Computed values

MACE-MPA-0 (machine-learned potential) run on RbFeSe2 (C2/c), ε_biax = -0.8% in the (010) plane finished: highest zone-centre vibration of the computed cell = 261.6 cm⁻¹, energy relative to the unstrained cell = 0.334 meV/atom, mean in-plane stress, positive in tension = -0.241 GPa
WC run on InBNAs (R3m), +1.5% shear strain between [1-100] and [0001] finished: density of states within about 0.2 eV of the Fermi level = 0.036 states/eV per atom, energy relative to the unstrained cell = 0.445 meV/atom, shear stress = 0.631 GPa
DFT-PBEsol run on ordered GaP0.6As0.4 (Cm), at p = 2 GPa finished: longest distance from P to its first shell of neighbours = 2.351 Å, change in volume = -2.379 %
DFT-r2SCAN run on Sc3In2AlN6 (Amm2) finished: formation energy = -1.20 eV/atom
BEEF-vdW run on DyTi2Co2 (I4/mmm), -0.75% uniaxial deformation along [100] finished: net magnetic moment = 0.96 μB/atom
DFT-PBEsol run on Cu2GaBS4 (I-4), +4.5% uniaxial deformation along [100] (remark: without LO-TO splitting) finished: highest zone-center phonon frequency = 608 cm-1
DFT-PBEsol run on SrScPO (Pmc21) finished: mean electronic relative permittivity = 6.318, long-wavelength refractive index (mean over directions) = 2.514
DFT-HSE06 run on calcite (CaCO3), at p = 4 GPa finished: change in volume = -4.633 %
DFT-r2SCAN run on V2Ni (Fmmm), ε_biax = -1% in the (010) plane finished: longest distance from V to its first shell of neighbours = 2.820 Å, strain normal to the (010) plane = 1.156 %
SCAN run on ScPdAg (I4mm) finished: density of states within about 0.2 eV of the Fermi level = 0.547 states/eV per atom, mean Fermi velocity = 4.622 10⁵ m/s
DFT-PBEsol run on AcCuOTe (P4/nmm), ε_biax = +1% in the (001) plane finished: energy relative to the unstrained cell = 1.518 meV/atom, mean in-plane stress, positive in tension = 1.157 GPa
optB88-vdW run on NaLiAg2Sr2S4 (Cm) finished: volume = 22.8 Å³/atom
DFT-r2SCAN run on Hf2ZrRuN4 (P-6m2) finished: formation energy = -1.07 eV/atom
PET-OMat-S (machine-learned potential) run on CaAsH (P21/m) finished: lowest optical phonon at the zone centre (negative if imaginary) = 69.19 cm⁻¹
WC run on La6Zn4AlGa (I4/mmm) finished: density of states within about 0.4 eV of the Fermi level = 0.932 states/eV per atom
PBEsol+D3 run on B3 CaO finished: volume = 17.2 Å³/atom; vs observed: CaO (Fm-3m): volume 13.91 Å³/atom (diffraction)
rVV10 run on CO2 (Pnma), at p = 1 GPa (remark: without LO-TO splitting) finished: highest zone-center phonon frequency = 2326 cm-1; vs observed: CO2 (alpha-CO2 (cubic), Pa-3): highest zone-centre phonon 2344 cm⁻¹ (film, 65 K, infrared transmission spectroscopy)
MGGAC run on GeSeSO8 (Cm) finished: mean electron effective mass = 0.71 m_e
PET-MAD-S 1.6 (machine-learned potential) run on Lu2S3 (P21/m) finished: highest zone-centre vibration of the computed cell = 323.4 cm⁻¹
DFT-r2SCAN run on CuAu2In4 (R-3m) finished: formation energy = -0.21 eV/atom
DFT-PBEsol run on CaSnC4N4S4 (C2) finished: static dielectric constant = 34.3
DFT-PBEsol run on BaCaPdCd (R3m) finished: elastic Debye temperature = 112.9 K
DFT-HSE06 run on Al2Si2O7 (C2/m) finished: mean distance from the Al site to its 6 nearest neighbours = 1.944 Å
DFT-PBEsol run on Pb2CdSSe2 (P-3m1) finished: mean electron effective mass = 0.13 m_e
DFT-PBEsol run on LuSc2AlO6 (R3) finished: elastic constant C33 = 263.8 GPa, elastic constant C44 = 88.87 GPa, highest zone-centre vibration of the computed cell = 646.6 cm⁻¹, energy of mixing from LuSc3O6 and LuAl3O6 in the R3 structure = 36.12 meV/atom, Poisson's ratio (Hill average) = 0.304, longitudinal speed of sound in a polycrystal = 7.254 km/s
DFT-HSE06 run on HfSnO4 (C2/c), (100) in-plane biaxial strain of +1.5%, no out-of-plane cell relaxation finished: theoretical band gap = 4.66 eV
DFT-HSE06 run on YGe3 (Cmcm), +1% uniaxial strain along [010] finished: density of states within about 0.2 eV of the Fermi level = 0.251 states/eV per atom, energy relative to the unstrained cell = 0.763 meV/atom, uniaxial stress, positive in tension = 1.276 GPa
DFT-PBEsol run on Hf4Al2CB (P-3m1) finished: lowest optical phonon at the zone centre (negative if imaginary) = 49.74 cm⁻¹, resistivity from phonons at 300 K (in the basal plane) = 26.43 μΩ cm, resistivity from phonons at 300 K (along c) = 275.4 μΩ cm, electron-phonon coupling constant λ = 0.548, electrons' mean free path at 300 K = 4.859 nm
WC run on BaCa2Bi2 (P-3m1) finished: theoretical band gap = 1.10 eV
HSE06+D3 run on TeCl3 (Cm), at p = 6 GPa finished: theoretical band gap = 3.59 eV
DFT-HSE06 run on Ag2PtCuAl2 (C2) finished: lowest optical phonon at the zone centre (negative if imaginary) = 26.56 cm⁻¹
BEEF-vdW run on MgSc2CSn (P4/mmm) finished: volume = 18.3 Å³/atom